DFT results

When CaNi5 [P63mc] is calculated with r²SCAN, the computed band gap is 0.00 eV.
When BaFeAs2 [P21/m] is calculated with GGA-PBE, the computed band gap is 0.00 eV.
When Mo5Te7Se3 [#8] is calculated with HSE, the computed band gap is 1.16 eV.
We ran r²SCAN on Ti2Fe2Co2InSn [R-3m] and found that its computed band gap is 0.00 eV.
When Mg3SbAs [#12] is calculated with r2SCAN+rVV10, the computed band gap is 1.88 eV.
When HgAsO3 [P-31m] is calculated with r2SCANh, the computed band gap is 2.60 eV.
We ran HSE on Zn2TlNaF6 [#26] and found that its computed band gap is 5.00 eV.
We ran DD-r2SCANH on Si3ON3H [#9] and found that its computed band gap is 8.78 eV.
When Y2BrCl5 [#6] is calculated with HSE, the computed band gap is 4.91 eV.
When tripotassium hexafluoroaluminate [#87] is calculated with HSE, the computed band gap is 8.70 eV.
When MoMgLi7O6F3 [#149] is calculated with HSE, the computed band gap is 4.20 eV.
In experiments on BiMgK (P4/nmm), the band gap is 0.02 eV (single crystal, 5.2 K, scanning tunnelling spectroscopy). We ran HSE on BiMgK [#129] and found that its computed band gap is 1.05 eV.
We ran HSE on CsLaS2 [P63/mmc] and found that its computed band gap is 3.53 eV.
When Bi2SeS2 [#160] is calculated with r2SCAN+D4, the computed band gap is 0.90 eV.
In experiments on YPtSb (F-43m), the band gap is 0.16 eV (high-temperature resistivity). When half-Heusler yttrium platinum antimonide is calculated with HSE, the computed band gap is 0.79 eV.
When Y2Si2O7 [P21/m] (start: r²SCAN) is calculated with GW (G₀W₀@r2SCAN), the computed band gap is 8.16 eV.
When Mg2SiSe4 [#31] is calculated with HSEsol, the computed band gap is 3.62 eV.
When LiClO4·H2O [P1] is calculated with HSE, the computed band gap is 8.08 eV.
When FeMnGe2 [#4] is calculated with r²SCAN, the computed band gap is 0.00 eV.
We ran HSE on dicesium selenide [#61] and found that its computed band gap is 2.65 eV.
When RbBrCl2 [#180] is calculated with HSE, the computed band gap is 3.26 eV.
When AlB4O6N [#216] is calculated with HSE, the computed band gap is 8.90 eV.
We ran r²SCAN on GaInMgTe4 [#160] and found that its computed band gap is 0.26 eV.
When Hg2AsF6 [#65] is calculated with r²SCAN, the computed band gap is 0.00 eV.